r²SCAN predicts that TaNb3CN (Cm, #8) has a calculated band gap of 0.00 eV.
GGA-PBEsol gives defect chalcopyrite cadmium indium telluride (pressure: 4 GPa) an atomic volume of 30.9 Å³/atom. When CdIn2Te4 (I-4) at ambient pressure is measured, the volume is 34.10 Å³/atom (diffraction).
HSE gives In2GaSbAs2 (I-4m2, #119) (remark: doubtful: the gap is so narrow that the bands may be inverted) a harmonic average of the effective mass of holes over crystal directions of 0.046 mₑ.
rMS-RPBEl gives ScAg2InO4 (P-3m1, #164) an E_form of -1.54 eV atom⁻¹.
HSE predicts that cubic antiperovskite Ca3GeO (Pm-3m) has a calculated direct gap E_g,dir of 0.530 eV. In the lab, Ca3GeO (Imma) shows a band gap of 0.8 eV (powder, diffuse reflectance).
GGA-PBEsol gives Al5BN6 (P31m) (+3% uniaxial strain along [0001]) an atomic volume of 9.8 Å³/atom.
PET-OMAD-S (machine-learned potential) gives CdHgS2 (R3m) a lowest Γ-point phonon frequency excluding acoustic modes (imaginary reported as negative) of 20.54 cm^-1.
HSE12s gives MgGa2SnN4 (I-42m, #121) an atomic volume of 12.4 Å³/atom.
r2SCAN+D3(BJ) gives Bi8Te3S9 (Pm, #6) a nearest-neighbor distance averaged over S atoms of 2.641 Å and a nearest-neighbor distance averaged over Te atoms of 3.006 Å.
rVV10 predicts that GeBi2Te4 (R-3m, #166) (uniaxial [1-100] strain of +0.75%) has an atomic volume of 34.0 Å³/atom. When unstrained GeBi2Te4 (R-3m) is measured, the volume is 29.61 Å³/atom (diffraction).
optB86b-vdW predicts that Hf2ZnN (R-3m, #166) ((0001) in-plane biaxial strain of -1.2%) (remark: doubtful) has a Fermi velocity averaged over the Fermi surface of 4.316 10⁵ m/s.
GGA-PBEsol gives BaRh2GaAs (I4mm, #107) a bulk modulus of 72 GPa.
r²SCAN predicts that Al2SiSe (I-42d, #122) (remark: without LO-TO splitting) has a highest Γ-point phonon frequency of 476 cm^-1.
r²SCAN gives MgHgTe2 (P-4m2, #115) a lowest Γ-point phonon frequency excluding acoustic modes (imaginary reported as negative) of 31.06 cm^-1, an isotropic average of the lattice thermal conductivity tensor at 300 K of 1.550 W/(m K), a κ_L perpendicular to c at 300 K of 1.680 W/(m K) and an average κ_L at 300 K (isotopically pure) of 1.567 W/(m K).
MACE-MPA-0 (machine-learned potential) predicts that Sc2HfP2 (Immm, #71) has an atomic volume of 20.1 Å³/atom.
MN15 predicts that Hg4Zn4S7Se (P3m1, #156) has a calculated band gap of 2.08 eV.
Stillinger-Weber (force field) gives CdZn3SeTe3 (R3m) (remark: without LO-TO splitting) a highest Γ-point phonon frequency of 297 cm^-1.
AM05 gives KRbCdZn2Se4 (Cm, #8) (remark: doubtful) a harmonic average of the effective mass of holes over crystal directions of 0.739 mₑ.
HSE gives Ru2Ni4AlGe5 (I4/mmm, #139) an E_form of -0.28 eV atom⁻¹.
r²SCAN predicts that Ta5Mo (P-3m1, #164) has a bulk resistivity at room temperature of 18.6 μΩ-cm.
PET-OMAD-S (machine-learned potential) predicts that beta-Sn (I41/amd) (-2% biaxial strain in the (110) plane) has a lowest Γ-point phonon frequency excluding acoustic modes (imaginary reported as negative) of 39.81 cm^-1.
PET-OMat-S (machine-learned potential) gives NbAuAl2 (P4/mmm, #123) ((100) in-plane biaxial strain of -1%) a lowest Γ-point phonon frequency excluding acoustic modes (imaginary reported as negative) of 102.3 cm^-1.
rVV10 gives Sb5AsP6 (P31m) an atomic volume of 27.7 Å³/atom.
BLYP gives Sr3SeTe2 (Immm, #71) (remark: doubtful: it includes the strain energy of another functional's geometry) an E_form of -1.94 eV atom⁻¹.